Simulation summary

A Sb dopant on a W site (site 1 of 2) in NbW3Se8 in Imm2, #44 (1-in-6 replacement) was studied in rVV10, where its substitution energy E_sub equals 3.11 eV.
Within PBEsol, a (101)-oriented Sc3Co2Zn surface in P4/mmm, #123 (slab thickness = 8.9 Å) is found to have a workfunction of 3.58 eV.
Within HSE06, a (11-20)-oriented ordered Cs0.8K0.2H surface in R-3m, #166 (slab thickness = 6.5 Å) is found to have an E_vac − E_CBM of 0.81 eV.
Ru3Co3Ni2 in Pmm2, #25 was studied in HSE06, where its average DOS within approximately ±0.4 eV of the Fermi level equals 0.482 states/eV per atom, its spin polarisation in the vicinity of the Fermi level equals 12.14 % and its largest atomic spin magnetic moment equals 2.228 μ_B.
Within SCAN, Ba4Nb2O9 in P6_3/m, #176 (remark: doubtful: it includes the strain energy of another functional's geometry) is found to have an E_f of -3.14 eV per atom.
ordered In0.375Ga0.125Al0.5Sb0.375As0.625 in Pm, #6 was studied in rSCAN (remark: doubtful: it includes the strain energy of another functional's geometry), where its E_f equals -0.39 eV per atom.
Within WC, Pt4NiAu in P4/mmm, #123 (remark: doubtful: it includes the strain energy of another functional's geometry) is found to have an E_f of 0.00 eV per atom.
Within MGGAC, a thin (101)-oriented layer of W2Mo (≈12-Å-thick layer, film plane {310} in the underlying cubic frame, outermost W exchanged for Ta) is found to have a workfunction of 3.96 eV.
Within rev-vdW-DF2, SnGe in P-1 is found to have an average DOS within approximately ±0.4 eV of the Fermi level of 0.078 states/eV per atom.
Within OFR2, Pt2Pd3 in I4/mmm, #139 is found to have an average DOS within approximately ±0.4 eV of the Fermi level of 1.657 states/eV per atom.
KMnF2Cl2 in C2/m, #12 was studied in PBEsol (remark: not the ground state), where its largest atomic spin magnetic moment equals 3.222 μ_B.
Sn2PtSe6 in R-3 was studied in HSE06 (remark: doubtful: it includes the strain energy of another functional's geometry), where its E_f equals -0.45 eV per atom.
Within HSE12s, a (11-20)-oriented UCu2As2 surface in P-3m1, #164 (slab thickness = 4.0 Å) is found to have an ionisation energy of 4.12 eV.
Within HSE06, F substituting for N in Ti4N in Pm-3m (25% F) is found to have an average DOS within approximately ±0.4 eV of the Fermi level of 0.559 states/eV per atom.
Within r2SCAN, Cu4Ni in I4/m is found to have a single-crystal elastic constant C33 of 221.3 GPa, a single-crystal elastic constant C44 of 98.99 GPa, a VRH Poisson's ratio of 0.338, an aggregate compressional wave velocity V_P of 5.311 km/s, a shear sound speed (polycrystalline) of 2.630 km/s and a θ_D from elastic constants of 393.0 K.
Within BEEF-vdW, a neutral Cu vacancy (next to 2 Cu and 10 Pd) in Pd7Cu3 in C2/m (30-atom cell) is found to have an average DOS within approximately ±0.4 eV of the Fermi level of 1.059 states/eV per atom.
Within HSE06, a (110)-oriented In2V2O7 surface in C2/m, #12 (slab thickness = 5.1 Å) is found to have a calculated band gap of 0.00 eV.
Ag4Zn2TiGeSe8 in C2, #5 was studied in r2SCAN, where its E_f equals -0.55 eV per atom.
Within HISS, Cu substituting for Al in NbRu2Al in Fm-3m (1 in 8) is found to have an average DOS within approximately ±0.4 eV of the Fermi level of 0.263 states/eV per atom.
The (100) surface of SrTiNiAs2 in I-4m2 (5.9 Å film) was studied in r2SCAN, where its workfunction equals 3.93 eV.
Within r2SCAN, ordered Ga0.75Al0.25P0.75Sb0.25 in R3m, #160 is found to have an E_f of -0.44 eV per atom.
a (110)-oriented KNaPdSe2 surface in Cmc2_1, #36 (slab thickness = 3.6 Å) was studied in HSE06, where its calculated minimum vertical band gap equals 1.721 eV.
SiO2 in C2/m was studied in SevenNet-0 (machine-learned potential), where its E_f equals -2.59 eV per atom. As measured, SiO2 (alpha, P3121) has a formation enthalpy of -910.94 kJ/mol (298 K).
Pb3CdSeTe3 in Amm2, #38 was studied in PET-OMat-S (machine-learned potential), where its E_f equals -0.42 eV per atom.
ZrCo2P2 in I4/mmm, #139 was studied in PBEsol, where its calculated band gap equals 0.00 eV.
a (100)-oriented Y4InSe3 surface in I4/mmm, #139 (slab thickness = 5.8 Å) was studied in PET-OMat-S (machine-learned potential), where its E_surf equals 0.47 J/m².
Within r2SCAN, Bi6O8S in R-3 is found to have a shear modulus (VRH average) of 22.18 GPa, a VRH-averaged elastic modulus E of 47.15 GPa, a single-crystal elastic constant C11 of 57.55 GPa and a single-crystal elastic constant C12 of -6.75 GPa.
Within PBEsol, a (110)-oriented Hf3RuCu2 surface in P4/mmm, #123 (slab thickness = 9.1 Å) is found to have a workfunction of 4.17 eV.
A thin (110)-oriented layer of InMnI3 (≈8-Å-thick layer with the outermost I substituted by Br, indices in the ordered crystal's lattice basis) was studied in LDA, where its largest atomic spin magnetic moment equals 4.192 μ_B.
Within HSE06, ordered In0.2Al0.8As0.2P0.8 in Imm2, #44 is found to have a ρ of 3.207 g/cm^3, an average nearest-neighbour interatomic distance of 2.395 Å, a unit cell dimension a of 3.945 Å, a lattice constant b of 19.82 Å, a lattice parameter c of 5.583 Å and an average bond length from P to its 4 closest atoms of 2.402 Å.
ordered Bi2Te1.5S1.5 in Pmn2_1, #31 was studied in optB86b-vdW, where its calculated band gap equals 0.68 eV. Experimentally, Bi2Te1.5S1.5 (alloy, R-3m) has a band gap of 0.2 eV (ARPES at 10-80 K).
Within PBEsol, an Ir dopant on a Ta site in Ta2AlC MAX phase (1-in-16 replacement) is found to have a substitution energy E_sub of 2.16 eV.